Relaxed structures from a DFT study of γ-InSe (R3m) with N on 6.25% of the Se sites (1.1×10²¹ cm⁻³); bulk layered crystal, periodic array of neutral dopants, site beside 3 In (in its layer's upper half, along z), at the undoped r2SCAN+rVV10 lattice

They can include metastable forms, forms that only their symmetry keeps from distorting, and reference structures, such as a clean host or a free molecule. Many lattices were held, and may come from another functional.

A doped cell (In16NSe15, net moment 1 μB), relaxed in r2SCAN+rVV10 on the undoped crystal's lattice:
{"group": "R3m", "cell": {"a": 8.038, "c": 50.504}, "sites": [["In", "3a", 0, 0, 0.0001], ["In", "3a", 0, 0, 0.0552], ["In", "3a", 0, 0, 0.4982], ["In", "3a", 0, 0, 0.5537], ["In", "9b", 0, 0.5, 0.5544], ["In", "9b", 0.1668, 0.3337, 0.8325], ["In", "9b", 0.1682, 0.3365, 0.334], ["In", "9b", 0.182, 0.3639, 0.3898], ["N", "3a", 0, 0, 0.7336], ["Se", "3a", 0, 0, 0.1407], ["Se", "3a", 0, 0, 0.2461], ["Se", "3a", 0, 0, 0.6412], ["Se", "9b", 0.0014, 0.5007, 0.246], ["Se", "9b", 0.1674, 0.3349, 0.0794], ["Se", "9b", 0.1676, 0.3353, 0.9754], ["Se", "9b", 0.1681, 0.3363, 0.4736]]}

A doped cell (In16NSe15, net moment 1 μB), relaxed in r2SCAN+rVV10 on the undoped crystal's lattice:
{"group": "R3m", "cell": {"a": 8.038, "c": 50.504}, "sites": [["In", "3a", 0, 0, 0.0541], ["In", "3a", 0, 0, 0.4997], ["In", "3a", 0, 0, 0.5549], ["In", "3a", 0, 0, 0.999], ["In", "9b", 0.0003, 0.5002, 0.5555], ["In", "9b", 0.0004, 0.5002, 0.5001], ["In", "9b", 0.1683, 0.3366, 0.387], ["In", "9b", 0.1819, 0.3639, 0.3312], ["N", "3a", 0, 0, 0.6541], ["Se", "3a", 0, 0, 0.1416], ["Se", "3a", 0, 0, 0.2471], ["Se", "3a", 0, 0, 0.7464], ["Se", "9b", 0.0019, 0.501, 0.2472], ["Se", "9b", 0.167, 0.334, 0.4748], ["Se", "9b", 0.1674, 0.3348, 0.9748], ["Se", "9b", 0.1676, 0.3352, 0.0788]]}
